Simulation summary

formula & symmetry & system & method & remark & result & measured \\
\hline
CdAl2SnO6 & R3 & neutral Cd vacancy, 40-atom cell & DD-r2SCANH & - & theoretical widest gap near the Fermi level 3.006 eV; theoretical gap between filled and empty levels 0.783 eV; net spin moment of the cell 2 μB; largest spin moment on one atom 0.461 μB & - \\
SnSTe & C2 & - & HISS & - & theoretical widest gap near the Fermi level 2.190 eV; theoretical gap between filled and empty levels 2.190 eV & - \\
Ac2SH4 & R-3m & - & r2SCAN+D3(BJ) & - & theoretical widest gap near the Fermi level 3.130 eV; theoretical gap between filled and empty levels 3.130 eV & - \\
zirconium disulfide & - & Cl incorporated on the S sublattice ($\mathrm{Cl_{S}}$) in a sheet, 1 in 24 & DFT-LDA & - & theoretical widest gap near the Fermi level 1.189 eV; theoretical gap between filled and empty levels 0.000 eV & - \\
ordered In$_{0.75}$Al$_{0.25}$P & I$\bar{4}$2m & neutral native Al interstitial ($\mathrm{Al_{i}}$), 32-atom cell & GGA-PBEsol & - & theoretical widest gap near the Fermi level 0.548 eV; theoretical gap between filled and empty levels 0.000 eV & In0.75Al0.25P (alloy, P63mc): band gap = 2.05 eV (nanostructure, 300 K, cathodoluminescence) \\
Li$_{2}$LaBiSe$_{4}$ & P2/m & neutral vacant Li site ($\mathrm{Va_{Li}}$) (site 2 of 2), 32-atom cell & MS-PBEl & - & theoretical widest gap near the Fermi level 1.490 eV; theoretical gap between filled and empty levels 0.000 eV & - \\
SnAgLa$_3$S$_7$ & P6$_3$ & substitutional As impurity at the S site (As$_\text{S}$) (site 3 of 3), 1/28 substitution & HSE & - & theoretical widest gap near the Fermi level 1.435 eV; theoretical gap between filled and empty levels 0.990 eV; net spin moment of the cell 1 μB; largest spin moment on one atom 0.377 μB & - \\
Ag4TeO4S & P213 & Zn substituting for Ag (3-fold site), 1 in 16 & GGA-PBEsol & - & theoretical widest gap near the Fermi level 0.891 eV; theoretical gap between filled and empty levels 0.000 eV & - \\
Zn2SeTe & R3m & neutral Te vacancy (site 1 of 4), 48-atom cell & HSE & - & theoretical widest gap near the Fermi level 1.451 eV; theoretical gap between filled and empty levels 1.451 eV & undoped ZnSe0.5Te0.5 (alloy, F-43m): band gap = 2.3 eV \\
B2CS & I-42d & Zn substituting for B, 1 in 32 & HSE & - & theoretical widest gap near the Fermi level 1.817 eV & - \\
CuHg$_{2}$AlTe$_{4}$ & Pmn2$_{1}$ & As incorporated on the Te sublattice ($\mathrm{As_{Te}}$) (site 1 of 3), 12.5% As & LAK & - & theoretical widest gap near the Fermi level 0.610 eV; theoretical gap between filled and empty levels 0.000 eV & - \\
chromium disilicide & Fddd & - & HSE & - & theoretical widest gap near the Fermi level 0.709 eV; theoretical gap between filled and empty levels 0.709 eV & CrSi2 (C40, P6222): band gap = 0.35 eV (single crystal) \\
cobalt pyroarsenate & P1 & neutral F interstitial ($\mathrm{F_{i}}$), 33-atom cell & HISS & not the ground state; doubtful & theoretical widest gap near the Fermi level 1.675 eV & - \\
Li$_{2}$In$_{2}$STe$_{3}$ & C2 & Sb incorporated on the Te sublattice ($\mathrm{Sb_{Te}}$) (site 1 of 2), 1 in 12 & GGA-PBEsol & - & theoretical widest gap near the Fermi level 0.832 eV; theoretical gap between filled and empty levels 0.178 eV & - \\
Bi$_{2}$Sb$_{4}$SeTe$_{8}$ & P3m1 & neutral Bi-on-Sb antisite ($\mathrm{Bi_{Sb}}$) (site 2 of 4), 45-atom cell & PBE0-1/3 & - & theoretical widest gap near the Fermi level 1.413 eV; theoretical gap between filled and empty levels 1.413 eV & - \\
CuInAl$_{4}$O$_{8}$ & F$\bar{4}$3m & neutral Cu-on-Al antisite ($\mathrm{Cu_{Al}}$), 56-atom cell & HSE & - & theoretical widest gap near the Fermi level 0.809 eV; theoretical gap between filled and empty levels 0.514 eV; net spin moment of the cell 2 μB; largest spin moment on one atom 0.512 μB & - \\
silver lanthanum molybdate & I$\bar{4}$ & - & HSE & - & theoretical widest gap near the Fermi level 4.008 eV; theoretical gap between filled and empty levels 4.008 eV & - \\
orthorhombic calcium titanate & Pnma & Mo incorporated on the Ti sublattice ($\mathrm{Mo_{Ti}}$), 25% Mo & r2SCAN-L & - & theoretical widest gap near the Fermi level 2.138 eV; theoretical gap between filled and empty levels 0.000 eV & undoped CaTiO3 (Pnma): band gap = 3.3 eV (powder, diffuse reflectance) \\
H$_{4}$CoO$_{2}$Br$_{2}$ & C2/m & neutral native O interstitial ($\mathrm{O_{i}}$), 27-atom cell & SOGGA11-X & doubtful & theoretical widest gap near the Fermi level 6.501 eV & - \\
Cu2CdGeSSe3 & P1 & - & HSE & - & theoretical widest gap near the Fermi level 1.077 eV; theoretical gap between filled and empty levels 1.077 eV & - \\
Sr$_{2}$CdO$_{3}$ & Immm & neutral vacant O site ($\mathrm{Va_{O}}$) (site 2 of 2), 30-atom cell & r2SCANh & - & theoretical widest gap near the Fermi level 2.122 eV; theoretical gap between filled and empty levels 2.122 eV & - \\
Sr$_{2}$Zr$_{3}$O$_{8}$ & C2/m & Sc incorporated on the Zr sublattice ($\mathrm{Sc_{Zr}}$) (site 2 of 2), 1 in 6 & r²SCAN & - & theoretical widest gap near the Fermi level 4.347 eV; theoretical gap between filled and empty levels 0.000 eV & - \\
WMo$_{2}$S$_{3}$Se$_{3}$ & P3m1 & - & GW (G₀W₀@PBEsol) & - & theoretical widest gap near the Fermi level 1.167 eV; theoretical gap between filled and empty levels 1.167 eV & - \\
B$_{6}$P$_{5}$Sb & Cm & Ge incorporated on the P sublattice ($\mathrm{Ge_{P}}$) (site 4 of 5), 1 in 10 & HSE & - & theoretical widest gap near the Fermi level 0.798 eV; theoretical gap between filled and empty levels 0.000 eV & - \\